First-principles data

Within r²SCAN, YFe2Ga2C [P4/mmm] (-1.5% biaxial strain in the (001) plane) is found to have an average volume per atom of 13.2 Å3/atom.
InAl5P6 [C222] was studied in LDA, where its average volume per atom equals 20.8 Å3/atom.
ordered Mg0.5Zn0.5O [I41/amd] was studied in HSEsol, where its average volume per atom equals 9.3 Å3/atom.
Within PET-OMat-S (machine-learned potential), Hf3TaO [Pm-3m] (+3% uniaxial deformation along [110]) is found to have an average volume per atom of 17.7 Å3/atom.
Nb2O5 [C2/m] was studied in BLYP (remark: doubtful: a label or description may not fit the structure that was computed), where its average volume per atom equals 18.7 Å3/atom. Measurements on it find a volume of 14.64 Å³/atom (diffraction).
Al4N3P [P-43m] was studied in PET-OMat-S (machine-learned potential), where its average volume per atom equals 12.9 Å3/atom.
Al3AsSb2 [P-3m1] was studied in PET-MAD-S 1.6 (machine-learned potential), where its average volume per atom equals 21.7 Å3/atom.
Within PBEsol, Au2MgSiO4 [C2/m] is found to have an average volume per atom of 11.2 Å3/atom.
Within PBEsol, Nb4C3N [Fmm2] is found to have an average volume per atom of 11.1 Å3/atom.
Ru3RhSn8 [P422] (biaxial ε_∥ = +2%, (100) plane) was studied in HSEsol+SOC, where its average volume per atom equals 19.3 Å3/atom.
Within PBEsol, Sr2TeH2 [I4/mmm] is found to have an average volume per atom of 21.7 Å3/atom.
Within r2SCAN+rVV10, SnMgSe2 [P63mc] (+0.8% uniaxial deformation along [1-100]) is found to have an average volume per atom of 28.2 Å3/atom.
Within PET-OMAD-S (machine-learned potential), BaAl2S4 [I422] is found to have an average volume per atom of 24.8 Å3/atom.
La2YCu3O6 [C2/m] was studied in r²SCAN, where its average volume per atom equals 17.1 Å3/atom.
Within r2SCAN+D3(BJ), Hf2SSe2Te [P3m1] is found to have an average volume per atom of 25.8 Å3/atom.
Within r2SCAN+SOC, Ta6CN5 [Amm2] is found to have an average volume per atom of 11.5 Å3/atom.
Within r2SCAN+SOC, CaCuSb [P4/nmm] is found to have an average volume per atom of 22.9 Å3/atom. In the lab, CaCuSb (P63/mmc) shows a volume of 23.29 Å³/atom (diffraction).
Within r²SCAN, Co4Ni4AsP3 [I4mm] (5 GPa) is found to have an average volume per atom of 11.0 Å3/atom.
Zr2N2Se [P63/mmc] (12 GPa) was studied in r²SCAN, where its average volume per atom equals 14.4 Å3/atom.
Mn2SnSe4 [Cmmm] was studied in r2SCAN+rVV10, where its average volume per atom equals 22.6 Å3/atom.
ZrSi2 [P6422] was studied in MACE-MPA-0 (machine-learned potential), where its average volume per atom equals 16.2 Å3/atom. In the lab, ZrSi2 (Cmcm) shows a volume of 16.71 Å³/atom (diffraction).
AgIn2PSe2 [I-4m2] was studied in LDA, where its average volume per atom equals 25.7 Å3/atom.
Within LDA, K2Pb2S3 [C2/m] is found to have an average volume per atom of 29.0 Å3/atom.
Sr2PdGa3 [P-6m2] was studied in HSE06, where its average volume per atom equals 25.3 Å3/atom.
TaRhZn2 [P4mm] was studied in HSE12, where its average volume per atom equals 15.0 Å3/atom.
Within PET-MAD-S 1.6 (machine-learned potential), LiSrSb [P4/nmm] is found to have an average volume per atom of 27.7 Å3/atom. Experiment gives LiSrSb (Pnma) a volume of 27.29 Å³/atom (diffraction).
TiV2Ru [F-43m] was studied in vdW-DF-cx, where its average volume per atom equals 13.6 Å3/atom.
Within vdW-DF3-opt2, TiV2C2 [Immm] is found to have an average volume per atom of 11.0 Å3/atom.
Within r²SCAN, Zr2FeHg [P4/mmm] is found to have an average volume per atom of 19.3 Å3/atom.
Within EAM (force field), Au3Pd2 [I4/mmm] is found to have an average volume per atom of 16.1 Å3/atom.
Within r²SCAN, Co2Al3RuCu2 [I4mm] is found to have an average volume per atom of 12.5 Å3/atom.
delafossite PtCoO2 was studied in HSE06, where its average volume per atom equals 10.2 Å3/atom.